DFT results

r²SCAN gives a (311) slab of face-centered cubic Th a surface energy σ of 1.29 J m-2.

HSE predicts that SrAl4O7 (C2/c) has an enthalpy of formation of -3.17 eV per atom.

r²SCAN predicts that Ti3O5 (C2/m, No. 12) has a bulk elastic modulus of 181 GPa.

r²SCAN+rVV10 predicts that a (0001) slab of ZrKS2 (R-3m, No. 166) has a workfunction of 2.28 eV.

r²SCAN+rVV10 gives a (110) slab of Hg3MgTe4 (I-42m, No. 121) a surface energy σ of 0.31 J m-2.

r²SCAN+rVV10 gives NiPb15S48 (P1, No. 1) a computed energy gap of 0.51 eV.

r²SCAN+D4 predicts that Bi4Se3 (R-3m, No. 166) has a bulk elastic modulus of 32 GPa.

r²SCANh predicts that Zn16TiSi7O32 (I-4) has an enthalpy of formation of -2.29 eV per atom.

r²SCAN predicts that anti-La2O3-type Mg3N2 has an average volume per atom of 11.4 Å³ per atom.

r²SCAN predicts that CoFe5 (Cmmm, No. 65) has a net spin moment of 2.51 μ_B/atom.

r²SCAN gives TiFeCu6Se8 (P-42m, No. 111) (remark: the magnetic order is undecided) a net spin moment of 0.14 μ_B/atom.

HSE06 with spin-orbit coupling where it matters, at 300 K predicts that monoclinic ZnAs2 has a hole density-of-states effective mass (HSE06) of 0.87 m_e.

r²SCAN gives Sn2MnY (C2/m, No. 12) a bulk elastic modulus of 59 GPa.

HSE gives pyrochlore Y2Ge2O7 (Fd-3m, No. 227) a net spin moment of 0.00 μ_B/atom.

r²SCAN gives Zr2Sc6O (C2/m, No. 12) an enthalpy of formation of -0.66 eV per atom.

r²SCAN gives Na2KP3O9 (P-1, No. 2) an average volume per atom of 13.3 Å³ per atom. In the lab, it shows a volume of 13.45 Å³/atom (diffraction).